## vanadium sulfide VS [Pmmn, orthorhombic]
HSE06 results
calculated direct gap Eg^dir: 2.42 eV

## ordered Ba0.25Sr0.75MnO3 [P-6m2, hexagonal]
HSE06, on the structure from r²SCAN+U results
electronic contribution to the dielectric constant: 5.35

## γ-BiB3O6 [P21/c]
r2SCAN results
bulk modulus B: 145 GPa
experiment: BiB3O6 (C2): bulk modulus 38 GPa (high-pressure powder XRD)

## Hg-Sn compound HgSn4 [P6/mmm, hexagonal]
r2SCAN results
elastic shear modulus: 16 GPa
elastic modulus (E): 43 GPa

## lithium yttrium silver telluride Li2YAg2Te4 [P-3m1, trigonal]
r²SCAN+D4 results
density: 5.83 g/cm3
energy above the convex hull of competing phases: 45 meV per atom
density of states at the Fermi energy: 0.40 per eV per atom

## Hf3TiB2C3 [P3m1, trigonal], (10-13) slab
r2SCAN results
surface energy per unit area: 2.06 J m-2

## Li-Al compound LiAl3 [R-3m, rhombohedral], (10-14) slab
r2SCAN results
surface energy per unit area: 0.67 J m-2

## copper manganese fluoride CuMnF6 [P-1, triclinic]
r²SCAN+U results
bulk modulus B: 39 GPa

## MnGeO4 [Cmmm, orthorhombic]
HSE06 results
calculated direct gap Eg^dir: 2.62 eV
calculated energy gap including spin-orbit interaction: 2.26 eV

## yttrium niobium nitride Y4NbN5 [C2/m, monoclinic]
r²SCAN, for the best-conducting or the mean polarisation results
energy of the lowest-lying plasmon mode for the most conducting or the mean polarization: 1.84 eV

## sodium scandium titanium oxide NaScTi15O32 [Pm, monoclinic]
B3LYP results
formation energy per atom: -3.37 eV/atom

## Ba2MgAsP [Cmc2_1, orthorhombic]
r²SCAN+rVV10 results
density: 4.32 g/cm3
energy above the convex hull of competing phases: 9 meV per atom
crystal binding energy relative to isolated atoms: 3.81 eV/atom